DFT results

1. zincblende GaAs in F-43m, cubic, Sn at the Ga position (Sn_Ga), 1 out of 16: r2SCAN theoretical width of the largest electronic gap close to EF 0.307 eV, theoretical energy gap between occupied and unoccupied states 0.000 eV [expt.: undoped GaAs (F-43m): band gap = 1.43 eV (bulk)]
2. monoclinic Bi3SbS2Te4 in Cm, monoclinic, sheet, 1 ML: r2SCAN+D4 (remark: doubtful) electron affinity 4.26 eV
3. Si2GeSn in R3m, Mg substituting for Sn, 1 in 7: PBEsol theoretical energy gap between occupied and unoccupied states 0.000 eV
4. rhombohedral InBAs2 in R3m, rhombohedral, (11-20) surface plane, slab thickness = 3.8 Å: LDA surface energy 0.32 J m⁻²
5. chalcopyrite CuGaS2 in I-42d, (110) surface, 9.4 Å film: GLLB-SC theoretical energy band gap 2.97 eV [expt.: bulk CuGaS2 (I-42d): band gap = 2.4 eV]
6. rhombohedral CdCl2 in R-3m, rhombohedral, sheet, layer count 5: r2SCAN+D4 electron effective mass 0.38 m₀
7. Cs2Pd3S4 in Fmmm: PET-MAD-S 1.6 (machine-learned potential) formation enthalpy -0.92 eV atom⁻¹
8. hexagonal Li2SO in P63mc, hexagonal: MACE-MPA-0 (machine-learned potential) (remark: doubtful: the cell and its end members may not have kept one structure) formation energy referenced to the P63/mmc phases of LiO and LiS -1.819 meV atom⁻¹
9. triclinic Ga5AlAs4Sb2 in P1, triclinic, Ge at the Ga position (Ge_Ga) (site 3 of 5), 1 out of 10: r2SCAN+rVV10 (remark: doubtful: it includes the strain energy of another functional's geometry) substitutional energy 1.19 eV
10. tetragonal TiCo in P4/mmm, tetragonal: r2SCAN (remark: doubtful: it includes the strain energy of another functional's geometry) mixing enthalpy (reference states: Ti and Co, both in space group Fm-3m) -452.5 meV atom⁻¹
11. Zr3TiN4 in Pm-3m, Hf substituting for Ti, 1 in 4: PBE electronic density of states near the Fermi level (within about 0.4 eV) 0.362 states/eV per atom
12. rhombohedral InGaO3 in R3c, rhombohedral: PBEsol unit-cell parameter a 5.257 Å, c 13.79 Å
13. wurtzite InN in P63mc, (11-20) surface, 7.2 Å film: HSEsol ionization potential 6.01 eV
14. CoCuO4 in Cmmm: PBE electronic density of states near the Fermi level (within about 0.4 eV) 0.718 states/eV per atom, electron spin polarization in an energy window around EF -18.64 %, maximum atom-resolved spin moment 0.943 Bohr magnetons
15. orthorhombic FeGeSi in Ima2, orthorhombic, (010) surface plane, slab thickness = 11.4 Å: PBEsol surface energy 1.92 J m⁻²
16. zincblende GaP, Mg at the Ga position (Mg_Ga), 25% Mg doping: HSE06 theoretical width of the largest electronic gap close to EF 1.901 eV, theoretical energy gap between occupied and unoccupied states 0.000 eV [expt.: undoped GaP (F-43m): band gap = 2.24 eV (300 K)]
17. orthorhombic ordered Mg0.125Zn0.875O in Amm2, orthorhombic, neutral O-site vacancy (V_O) (site 1 of 5), simulation box of 32 atoms: PBEsol theoretical width of the largest electronic gap close to EF 1.730 eV, theoretical energy gap between occupied and unoccupied states 1.730 eV
18. trigonal Au5CuSn6 in P-3m1, trigonal, (10-10) surface plane, slab thickness = 7.6 Å: PBE (remark: doubtful) electronic density of states near the Fermi level (within about 0.2 eV) 0.596 states/eV per atom
19. rhombohedral NiFe in R-3m, rhombohedral: PBEsol volume per atom 10.8 Å³ per atom [expt.: NiFe (P4/mmm): volume = 11.49 Å³/atom (diffraction)]
20. monoclinic ScVB2 in P21/m, monoclinic, (010) surface plane, slab thickness = 9.2 Å: PBEsol average nearest-neighbor distance ⟨dNN⟩ 2.009 Å, slab thickness d between the centres of the outermost atoms 8.286 Å, shortest interatomic contact 1.686 Å
21. Hg3Te2Br2 in I213, Sb substituting for Te, 1 in 8: PBEsol maximum atom-resolved spin moment 0.191 Bohr magnetons
22. Nb6AsP5 in Cm, Ti substituting for Nb (site 4 of 6), 1 in 18: PBE substitutional energy -0.18 eV
23. rhombohedral ordered SnS0.5Se0.5 in R-3m, rhombohedral, (11-20) surface plane, slab thickness = 4.1 Å: optB86b-vdW electron affinity 3.75 eV
24. monoclinic Pt2Te3 in C2/m, monoclinic, neutral Te-on-Pt antisite (Te_Pt) (next to 3 Pt and 3 Te), 30-atom cell, Pt-rich growth conditions: SevenNet-l3i5 (machine-learned potential) (remark: doubtful: it includes the strain energy of another functional's geometry) E_f 1.71 eV
25. tetragonal TiBrCl in P4/nmm, tetragonal: PET-OMat-S+D3(BJ) (machine-learned potential) (remark: without LO-TO splitting) highest Γ-point phonon frequency 231 cm-1
26. benitoite (BaTiSi3O9), neutral Li in an interstitial position (Li_i), relative to the pure elements, supercell of 28 atoms: PBEsol E_f -0.03 eV
27. 1T-TiSe2, neutral Ti-site vacancy (V_Ti), 27-atom cell, Ti-rich growth conditions: PBE+D3(BJ) E_f 5.60 eV
28. BiSb in R3m, (11-20) surface, 11.1 Å film: PBE ionization potential 4.35 eV
29. ZrS2, neutral S-on-Zr antisite (S_Zr) in a sheet, simulation box of 36 atoms: r2SCAN (remark: doubtful) electron affinity 5.04 eV
30. monoclinic Na2Cu4S3 in C2/m, monoclinic, neutral Na-site vacancy (V_Na) (13-fold site), relative to the pure elements, supercell of 36 atoms: PBEsol (remark: doubtful: it relaxed to a cell whose proportions differ from the given one's by over 8%) E_f 1.66 eV
31. tetragonal GeTe in P4/nmm, tetragonal: PBEsol unit-cell parameter a 4.177 Å, c 5.899 Å, crystal density 6.460 g/cc, average nearest-neighbor distance ⟨dNN⟩ 2.944 Å, shortest interatomic contact 2.944 Å [expt.: GeTe (R3m): density = 6.14 g/cm³]
32. roquesite (CuInS2), (110) surface plane, slab thickness = 3.9 Å: PET-MAD-S 1.6+D3(BJ) (machine-learned potential) surface energy 0.58 J m⁻²